Calculated properties

zircon-type lutetium orthovanadate by HSE06 -> calculated electronic band gap 4.56 eV [measured: band gap 3.76 eV (optical absorption)]
intermetallic Ir$_3$Co$_4$ (space group Immm), pressure: 3 GPa by SevenNet-0 (machine-learned potential) -> average volume per atom 12.3 Å3/atom
intermetallic PdInSn (space group R3m) by LDA (remark: doubtful: it includes the strain energy of another functional's geometry) -> formation energy from the elements -0.20 eV atom⁻¹
intermetallic UAuCu$_4$ (space group F$\bar{4}$3m) by PBEsol (remark: doubtful: a reported test of magnetic order or of stability may not show what is said of it) -> maximum local spin moment 1.340 μB